First-principles data

Compound  Symmetry  System  measured  Method  Result
Hf4S4Te3Se  -  sheet  -  DFT (r2SCAN)  harmonic average of the effective mass of holes over crystal directions 0.170 m_e; mixing energy relative to isostructural HfSTe and HfSSe sheets 1.834 meV per atom
Ag2CdGeTeS3  P1  -  -  PET-OMat-S (machine-learned potential)  GH 14.78 GPa; E_VRH 39.91 GPa; maximum zone-centre vibrational frequency of the computational cell 330.1 1/cm; E_mix (ref. Ag₂CdGeTe₄ and Ag₂CdGeS₄, both I-4) 18.79 meV per atom; Hill-averaged Poisson ratio 0.350; polycrystalline longitudinal sound velocity 3.570 km/s
NaAg₂SbBr₆  R3, #146  neutral Ag vacancy (site 1 of 2), pure-element reservoirs, 30-atom supercell  -  DFT-PBEsol  defect formation energy 0.7 eV
(001)-oriented La₂CrO₆ surface  C2/c, #15  16.0 Å thick film  -  DFT-PBEsol  surface energy σ 0.6 J m⁻²
silicon diselenide  P-4m2, #115  two-dimensional structure, 2 layers thick  -  rVV10  average electron effective mass 0.20 m_e
(001)-oriented Ni₂Cu surface  C2/c, #15  6.1 Å thick film  -  hybrid DFT (HSE06)  computed electronic band gap 0.0 eV
Au₅Ga₂Pb₂  C2/m, #12  -  -  DFT-PBEsol  average volume per atom 21 Å³/atom
Ta6Nb5  C2/m  -  -  HISS  density of states within about 0.4 eV of the Fermi energy 1.063 states/eV per atom
RuIrCu₂Al₈  C222, #21  neutral Cu-on-Al antisite defect (next to 11 Al, 2 Cu and 2 Ru), 36-site supercell  -  hybrid DFT (HSE06)  density of states within about 0.4 eV of the Fermi energy 0.292 states/eV per atom
Nb₂Se₃  P3m1, #156  two-dimensional structure, 2 layers thick  -  r²SCAN+D3(BJ)  density of states within about 0.2 eV of the Fermi energy 0.455 states/eV per atom
Ta3Ni4  I4/mmm  (100) surface, 7.8 Å film  -  r²SCAN+rVV10  density of states within about 0.2 eV of the Fermi energy 0.854 states/eV per atom
La3BiO  R-3m  F substituting for O, 1 in 7  -  DFT (r2SCAN)  density of states within about 0.4 eV of the Fermi energy 1.052 states/eV per atom
Mo₃VS₄Te₄  Imm2, #44  neutral Te vacancy (next to 1 Mo and 2 V), 24-site supercell  -  hybrid DFT (HSE06)  spin polarization around the Fermi energy -5.16 %; total spin moment ms of the cell 2.02 μB; largest atomic spin magnetic moment 1.623 μB
Fe5Si  Cmmm  (010) surface, 5.9 Å film  -  DFT (r2SCAN)  density of states within about 0.2 eV of the Fermi energy 0.718 states/eV per atom; spin polarization around the Fermi energy -46.20 %; largest atomic spin magnetic moment 2.943 μB
Heusler MnCo₂Ge  -  substitutional As impurity at the Mn site, 25% As doping  -  MVS  density of states within about 0.4 eV of the Fermi energy 0.442 states/eV per atom; spin polarization around the Fermi energy 6.70 %; total spin moment ms of the cell 18.4 μB; largest atomic spin magnetic moment 3.441 μB
CuBS2  I-42d  Br substituting for S, 1 in 16  -  DFT (r2SCAN)  energy of substitution 2.2 eV
(001)-oriented TiWO₃ surface  C2/m, #12  13.3 Å thick film  -  PBEsol+DMFT  maximum PM-phase persistent d-shell moment 0.674 μB; largest instantaneous d-shell moment m_inst 1.473 μB; mass enhancement factor 1.673
chalcostibite copper antimony disulfide  Pnma, #62  substitutional vanadium impurity at the Cu site, site fraction 1/8  -  PET-OMat-S+D3(BJ) (machine-learned potential)  energy of substitution 0.2 eV
Li₂CaZrAs₄  P4mm, #99  neutral Zr vacancy, pure-element reservoirs, 32-atom supercell  -  DFT (r2SCAN)  defect formation energy 5.3 eV
KTe  P63/mmc  (11-20) surface, 8.3 Å film  -  DFT (r2SCAN)  E_vac − E_CBM 2.9 eV
CsKMg2SbAs  Imm2  -  -  mBJ  harmonic average of the effective mass of holes over crystal directions 0.699 m_e
ordered Ga₀.₅Al₀.₅Bi  R3m, #160  neutral interstitial H atom, 28-site supercell  -  hybrid DFT (HSE06)  density of states within about 0.4 eV of the Fermi energy 0.107 states/eV per atom
FePt₆  Immm, #71  -  -  EAM (force field)  Debye temperature ΘD from the average sound velocity 254.7 K
RbLi2YCl6  R-3  neutral Cl vacancy, 40-atom cell  -  DFT (r2SCAN)  total spin moment ms of the cell 1 μB; largest atomic spin magnetic moment 0.162 μB
ZnCdTaN3  C2/m  -  -  DD-r²SCANH  computed electronic band gap 2.2 eV
Pt₂Al₃  P-3m1, #164  -  -  DFT (LDA)  density of states within about 0.4 eV of the Fermi energy 0.192 states/eV per atom
Ca6PdBi2  P-62m  (10-10) surface, 21.7 Å film  -  hybrid DFT (HSE06)  computed electronic band gap 0.0 eV
LiMgPdSn  F-43m, #216  -  volume 16.54 Å³/atom (diffraction)  DFT (r2SCAN)  average volume per atom 17 Å³/atom
IrRh4  I4/m  -  -  hybrid DFT (HSE06)  computed electronic band gap 0.0 eV
CoNiCu  P4mm, #99  -  -  BEEF-vdW  density of states within about 0.4 eV of the Fermi energy 1.151 states/eV per atom; spin polarization around the Fermi energy -63.31 %; largest atomic spin magnetic moment 1.698 μB
(11-20)-oriented CsRbLa₂O₄ surface  P-6m2, #187  3.7 Å thick film  -  hybrid DFT (HSE06)  surface energy σ 0.5 J m⁻²
SrIn₂N₂  P6₃/mmc, #194  -  -  r²SCAN+D3(BJ)+SOC  formation energy from the elements -0.5 eV per atom